Compound; Space group; Case; Functional; Result; experimental value
AlCoRuNb; No. 216; -; r2SCAN meta-GGA; "elastic stiffness constant C12 169.4 GPa; elastic stiffness constant C44 122.9 GPa; largest atomic spin magnetic moment 1.204 μB; polycrystalline Poisson's ratio ν (Hill average) 0.304; aggregate compressional wave velocity V_P 6.430 km/s; polycrystalline transverse sound velocity 3.413 km/s"; -
Ga8TeSe4S3; No. 156; -2.4% biaxial strain in the (0001) plane; PET-OMAD-S+D3(BJ) (machine-learned potential); V/N 21.6 Å3/atom; -
Co2Zr; No. 227; -; PBEsol+DMFT; "maximum long-time d-shell magnetic moment in the paramagnetic phase 0.213 μB; highest instantaneous on-site magnetic moment of the d electrons 1.471 μB; quasiparticle mass renormalization 1.390"; -
VTlN2; No. 227; -; B3LYP; lowest q = 0 optical phonon frequency ν_opt (minus sign if imaginary) -93.97 1/cm; -
B2 strontium sulfide; -; at 3 GPa; rSCAN; electron effective mass 0.35 mₑ; -
15R-silicon carbide; No. 160; -0.8% uniaxial strain along [1-100]; HSE06 hybrid DFT; calculated minimum vertical band gap 4.301 eV; unstrained SiC (3C, F-43m): smallest direct gap = 6.0 eV (298 K)
Bi4Hg3La3; No. 220; -; r2SCAN meta-GGA; near-Fermi-level density of states (DOS, window half-width ≈ 0.4 eV) 0.544 states/eV per atom; -
As2S3 (arsenic trisulfide); No. 2; +2% biaxial strain in the (001) plane; HSE06+D3; V/N 26.6 Å3/atom; unstrained As2S3 (P-1): volume = 24.42 Å³/atom (diffraction)